First-principles data

We ran r2SCAN on ReTiB2 [Amm2] (remark: without LO-TO splitting) and found that its highest-frequency Γ mode without LO–TO splitting is 690 cm⁻¹.
We ran optB88-vdW on hexagonal yttrium disilicide (+1.6% axial strain in the [0001] direction) (remark: without LO-TO splitting) and found that its highest-frequency Γ mode without LO–TO splitting is 384 cm⁻¹.
We ran r2SCAN+D3(BJ) on monoclinic AsSCl [P2₁/m] (remark: without LO-TO splitting) and found that its highest-frequency Γ mode without LO–TO splitting is 365 cm⁻¹.
We ran SevenNet-l3i5 (machine-learned potential) on TaTi5C4Si2 [P3m1] (remark: without LO-TO splitting) and found that its highest-frequency Γ mode without LO–TO splitting is 653 cm⁻¹.
When LaAl2LuO6 [P3m1] is calculated with r2SCAN+D3(BJ) (remark: without LO-TO splitting), the highest-frequency Γ mode without LO–TO splitting is 869 cm⁻¹.
When Zr2Zn2Sn [Cmmm] is calculated with PBEsol (remark: without LO-TO splitting), the highest-frequency Γ mode without LO–TO splitting is 259 cm⁻¹.
When orthorhombic RhGaS [Pmn2₁] (+1% axial strain in the [010] direction) is calculated with r2SCAN (remark: without LO-TO splitting), the highest-frequency Γ mode without LO–TO splitting is 396 cm⁻¹.
When KMgBi [P4/nmm] (at 4 GPa) is calculated with r2SCAN (remark: without LO-TO splitting), the highest-frequency Γ mode without LO–TO splitting is 278 cm⁻¹.
We ran r2SCAN on orthorhombic cobalt monosilicide [Pnma] (+1% axial strain in the [010] direction) (remark: without LO-TO splitting) and found that its highest-frequency Γ mode without LO–TO splitting is 462 cm⁻¹. Measurements on unstrained CoSi (B20 cubic, P213) find a highest zone-centre phonon of 423.4 cm⁻¹ (single crystal, 40 K, inelastic neutron scattering).
We ran PBEsol on Ac4Se3STe2 [Cm] (+1% uniaxial strain along [010], other dimensions held) (remark: without LO-TO splitting) and found that its highest-frequency Γ mode without LO–TO splitting is 224 cm⁻¹.
We ran r2SCAN on tetragonal CsCd₄Bi₃ [P4/mmm] (remark: without LO-TO splitting) and found that its highest-frequency Γ mode without LO–TO splitting is 129 cm⁻¹.
When monoclinic BaW₂S₆ [C2/m] is calculated with HSE06 (remark: without LO-TO splitting), the highest-frequency Γ mode without LO–TO splitting is 436 cm⁻¹.
We ran PET-MAD-S 1.6 (machine-learned potential) on trigonal ordered In₀.₅Al₀.₅P₀.₂₅As₀.₇₅ [P3m1] (+2.4% biaxial strain in (101̄0), no Poisson relaxation) (remark: without LO-TO splitting) and found that its highest-frequency Γ mode without LO–TO splitting is 402 cm⁻¹.
We ran r2SCAN on orthorhombic HgPb₃S₃Se [Pmmm] (remark: without LO-TO splitting) and found that its highest-frequency Γ mode without LO–TO splitting is 201 cm⁻¹.
When Cr3Si-type Ti₃Pt (+1% biaxial strain parallel to (111)) is calculated with MEAM (force field) (remark: without LO-TO splitting), the highest-frequency Γ mode without LO–TO splitting is 368 cm⁻¹.
We ran PBEsol on tetragonal Sc₂NbZn [P4/mmm] (remark: without LO-TO splitting) and found that its highest-frequency Γ mode without LO–TO splitting is 228 cm⁻¹.
When TiB3N4 [Pm] is calculated with PET-MAD-S 1.6 (machine-learned potential) (remark: without LO-TO splitting), the highest-frequency Γ mode without LO–TO splitting is 1263 cm⁻¹.
When CaZnGe2 [R-3m] is calculated with PBEsol (remark: without LO-TO splitting), the highest-frequency Γ mode without LO–TO splitting is 194 cm⁻¹.
We ran WC on α′-Ag3In [Pm-3m] (+1% uniaxial strain along [111], other dimensions held) (remark: without LO-TO splitting) and found that its highest-frequency Γ mode without LO–TO splitting is 163 cm⁻¹.
We ran r2SCAN on triclinic ZnIn₂S₂Se₂ [P1] (at 4 GPa) (remark: without LO-TO splitting) and found that its highest-frequency Γ mode without LO–TO splitting is 335 cm⁻¹.
We ran PET-OMAD-S (machine-learned potential) on Y2ScGa6 [P6/mmm] (remark: without LO-TO splitting) and found that its highest-frequency Γ mode without LO–TO splitting is 298 cm⁻¹.
We ran PBEsol on monoclinic RuAsTe [P2₁/c] (sheared by +3.6% between the [100] and [010] axes) (remark: without LO-TO splitting) and found that its highest-frequency Γ mode without LO–TO splitting is 309 cm⁻¹.
When Y5Mg [P-6m2] is calculated with PET-OMAD-S (machine-learned potential) (remark: without LO-TO splitting), the highest-frequency Γ mode without LO–TO splitting is 193 cm⁻¹.
When cubic Ta₃Rh [Fm3̄m] is calculated with HSEsol (remark: without LO-TO splitting), the highest-frequency Γ mode without LO–TO splitting is 202 cm⁻¹.